Computed values

compound & symmetry & system & functional & result & measured \\
\hline
Ba2YBSe5 & P-1, no. 2 & - & HSE & theoretical smallest direct band-gap energy Eg,dir 2.72 eV & - \\
silver lutetium sulfide (AgLuS2) & I4_1md, no. 109 & - & r²SCAN & net magnetic moment μ 0.0 μ_B/atom & - \\
manganese technetium oxide (MnTcO3) & R3c, no. 161 & double counting: following, kelvin: 600 & PBEsol+DMFT at 600 K, paramagnetic & Eg (DMFT, paramagnetic) 1.5 eV; largest long-lived local moment along one axis in paramagnetic DMFT 4.8 Bohr magnetons; maximum instantaneous local moment along a single axis (DMFT) 4.84 Bohr magnetons & - \\
potassium sodium oxide (KNaO) & P-43m, no. 215 & - & HSE & theoretical smallest direct band-gap energy Eg,dir 3.35 eV & - \\
nickel gallium fluoride (NiGaF6) & P312, no. 149 & - & r²SCAN+U & maximum magnetic moment on an individual atom 2.25 Bohr magnetons; μ_0M_s 0.00 T; lowest energy among non-FM spin configurations, referenced to FM -7 meV per magnetic atom & - \\
CaSnO2(OH)2 & Fdd2 & - & r²SCAN+rVV10 & heat of formation -2.0 eV atom⁻¹ & - \\
thorium protactinium carbide (ThPaC2) & I4_1/amd, no. 141 & - & r²SCAN & V/N 18 A^3/atom & - \\
NiF3 & R-3 & transition: Curie & r²SCAN linear response, mean field & mean-field TC from linear-response exchange parameters 83 K & - \\
Ti3Cr3SiP2 & P-62m, no. 189 & - & r²SCAN & shear modulus 106 GPa; Young's modulus 258 GPa & - \\
zinc-blende lithium bromide & - & - & r²SCANh & V/N 25 A^3/atom & LiBr (Fm-3m): volume 20.81 Å³/atom (diffraction) \\
Na(ClO4)He4 & Amm2, no. 38 & - & PBE0 & V/N 19 A^3/atom & - \\
Ir2BeAl & P4/mmm & - & r²SCAN & calculated density 14.40 g/cm^3; decomposition energy (negative if stable) -7 meV atom⁻¹; E_coh 6.26 eV atom⁻¹; density of states at the Fermi level 0.20 per eV per atom & - \\